Computed values

We ran PBEsol on digold trioxide (space group Fdd2, no. 43) and found that its volume per atom is 13.2 Å3/atom. When it is measured, the volume is 12.95 Å³/atom (diffraction). When quartz-type gallium(III) arsenate (under biaxial strain of +1.6% in the (101̄0) plane) is calculated with HSE06@PBE, the computed smallest direct gap is 5.155 eV. When Sn₃MoS₈ (space group Pm, no. 6) is calculated with LDA, the density of states within about 0.4 eV of the Fermi energy is 0.256 states/eV per atom. We ran r2SCAN+rVV10 on WMoTe4 (space group P-6m2) and found that its formation energy per atom is -0.19 eV/atom. When bismuth iron oxide (space group P4mm, no. 99) (under biaxial strain of +2% in the (001) plane) is calculated with rev-vdW-DF2, the εzz (z normal to the (001) plane) is -2.782 %. We ran LDA on MgFeO2 (space group P4/mmm) and found that its net magnetic moment μ is 0.64 μ_B/atom. When Si₂VMo₂N₅ (space group R3m, no. 160) (+1.5% [0001] uniaxial strain, lateral dimensions fixed) is calculated with PET-OMAD-S (machine-learned potential), the E(ε) − E(0) is 3.082 meV/atom and the applied uniaxial stress (σ > 0 for tension) is 7.525 GPa. We ran r2SCAN on calcium tellurate (space group Cmcm, no. 63) and found that its density ρ is 4.200 g cm⁻³, its mean nearest-neighbor separation is 1.900 Å, its unit-cell parameter a is 7.448 Å, its cell length b is 6.717 Å, its cell parameter along the c axis is 7.323 Å and its mean distance between the tellurium site and the 4 closest atoms is 1.817 Å.